Calculations on a sheet of W2MoS6 (space group Cm) (1 layer) with DFT-LDA yield an ionization potential of 6.04 eV.

With DFT (PBE), we obtain for a (111)-oriented surface of diamond (C) (film thickness: 12.3 Å, termination: H) an ionization potential of 3.65 eV.

With TPSS, we obtain for a (001)-oriented surface of rutile (TiO$_{2}$) (7.4 Å thin film) an ionization potential of 5.65 eV. In the lab, it shows an ionisation energy of 7.57 eV (single crystal, (001) face, UPS work function plus XPS valence-band edge).

With DFT (PBE), we obtain for the (110) SiTe$_{2}$ surface (space group I$\bar{4}$2d) (11.1 Å thin film) an ionization potential of 5.42 eV.

Calculations on a sheet of BiSbS3 (space group C2/m) (1 layer) with PBEsol+D3 yield an ionization potential of 5.87 eV.

Calculations on a 2D sheet of AlFeP2S6 with DFT (PBEsol) yield an ionization potential of 4.45 eV.

Calculations on a sheet of In4Se3S (space group Pm) (2 layers) with PBEsol+D3(BJ) (remark: doubtful) yield an ionization potential of 5.69 eV.

Calculations on a two-dimensional (2D) nanosheet of PtZrS$_{2}$Se$_{2}$ (space group Pm) (4-layer stack) with r²SCAN+D3(BJ) (remark: doubtful) yield an ionization potential of 5.38 eV.

With DFT (PBE), we obtain for the (010) surface of Cd4SSe3 (space group Cm) (6.5 Å film) an ionization potential of 5.88 eV.

Calculations on the (100) Ga$_{3}$P$_{2}$As surface (space group I$\bar{4}$m2) (3.9 Å thin film) with DFT (PBE) yield an ionization potential of 5.30 eV.

Calculations on the (100) ordered Sc$_{0.6}$Al$_{0.4}$N surface (space group C2/m) (13.2 Å thin film) with DFT (PBEsol) yield an ionization potential of 4.07 eV.

Calculations on the (0001) beta-Si$_{3}$N$_{4}$ surface (space group P6$_{3}$/m) (4.4 Å thin film) with PBE0@PBE yield an ionization potential of 7.14 eV.